DFT results

At the MACE-MPA-0 (machine-learned potential) level, SnSi2O6 (C2) shows an atomic volume of 15 Å3/atom.
At the DFT-PBEsol level, tetragonal ordered W0.5Mo0.5O3 (P4cc, no. 103) shows an atomic volume of 13 Å3/atom.
According to PET-MAD-S 1.6+D3(BJ) (machine-learned potential), monoclinic ordered InSe0.5S0.5 (Cm, no. 8) has an atomic volume of 28 Å3/atom.
According to DFT (LDA), rhombohedral SnZnSe2 (R3m, no. 160) has an atomic volume of 25 Å3/atom.
At the PET-OMat-S (machine-learned potential) level, monoclinic Hf2TiNiSi4 (Pm, no. 6) shows an atomic volume of 16 Å3/atom.
At the DFT-PBE level, orthorhombic NbPdSi (Pnma, no. 62) shows an atomic volume of 15 Å3/atom.
At the GFN1-xTB (tight binding) level, rhombohedral Al3GaBAs5 (R3m, no. 160) shows an atomic volume of 21 Å3/atom.
At the PET-MAD-S 1.6 (machine-learned potential) level, tetragonal NaGaTe2 (I4/mcm, no. 140) shows an atomic volume of 29 Å3/atom.
According to PET-MAD-S 1.6 (machine-learned potential), cubic BaSrGaVO6 (F-43m, no. 216) has an atomic volume of 12 Å3/atom.
According to DFT-PBEsol, zinc blende CdO has an atomic volume of 16 Å3/atom. Experimentally, CdO (Fm-3m) has a volume of 12.95 Å³/atom (diffraction).
According to DFT-PBEsol, orthorhombic TiSe (Pnma, no. 62) has an atomic volume of 17 Å3/atom. In the lab, it shows a volume of 17.56 Å³/atom (diffraction).
According to PET-OMat-S (machine-learned potential), Sc3BTl (Pm-3m) has an atomic volume of 21 Å3/atom. Experiment gives Sc3BTl (Pm-3m) a volume of 18.47 Å³/atom (diffraction).
At the DFT-PBEsol level, monoclinic Ni3Sn2Bi2 (C2/m, no. 12) shows an atomic volume of 19 Å3/atom.
At the revPBE level, LaCuSbO (P4/nmm) shows an atomic volume of 21 Å3/atom.
According to DFT-PBEsol, PdNiGe (Pmn21) has an atomic volume of 13 Å3/atom.
According to DFT-r2SCAN, rock salt NbC (Fm-3m, no. 225) has an atomic volume of 11 Å3/atom. In experiments on it, the volume is 11.16 Å³/atom (diffraction).
At the rigid-ion Morse (force field) level, monoclinic ordered Zr0.5Ti0.5O2 (C2/m, no. 12) shows an atomic volume of 13 Å3/atom.
According to DFT-PBE, In2GaAlAs3N (Pm) has an atomic volume of 23 Å3/atom.
At the rigid-ion Morse (force field) level, cubic Mg4SnSiO8 (F-43m, no. 216) shows an atomic volume of 11 Å3/atom.
According to SevenNet-0 (machine-learned potential), quartz-type GeO2 has an atomic volume of 14 Å3/atom. In the lab, it shows a volume of 13.53 Å³/atom (diffraction).
At the PBE+D3(BJ) level, InS (P63/mmc) shows an atomic volume of 26 Å3/atom. In experiments on InS (Pnnm), the volume is 23.29 Å³/atom (diffraction).
At the DFT-PBE level, monoclinic Mg2SiGeO6 (Cm, no. 8) shows an atomic volume of 10 Å3/atom.
According to r2SCAN+D3(BJ), 3R-WS2 (R3m) has an atomic volume of 18 Å3/atom. In experiments on it, the volume is 17.74 Å³/atom (diffraction).
At the DFT-PBEsol level, monoclinic SnGeCSi9 (Cm, no. 8) shows an atomic volume of 19 Å3/atom.
At the DFT-PBEsol level, monoclinic ordered Sn0.25Ge0.75O2 (C2/m, no. 12) shows an atomic volume of 10 Å3/atom.
At the DFT-PBEsol level, orthorhombic Sc6Y3GaN10 (Amm2, no. 38) shows an atomic volume of 12 Å3/atom.
At the DFT-PBE level, RuCoNi (P3m1) shows an atomic volume of 12 Å3/atom.
At the DFT-r2SCAN level, orthorhombic ordered Hf1.5Zr0.5Ga (Fmm2, no. 42) shows an atomic volume of 20 Å3/atom.
According to PET-OMat-S (machine-learned potential), orthorhombic FeCoPt2 (Pmmm, no. 47) has an atomic volume of 13 Å3/atom.
According to PET-OMat-S (machine-learned potential), tetragonal Ru2Rh4CoPtAl8 (I4mm, no. 107) has an atomic volume of 13 Å3/atom.
According to DFT-PBEsol, orthorhombic TaMo2 (Fmmm, no. 69) has an atomic volume of 16 Å3/atom.
At the r2SCAN+D3(BJ) level, monoclinic ordered Sn0.75Si0.25O2 (C2/m, no. 12) shows an atomic volume of 11 Å3/atom.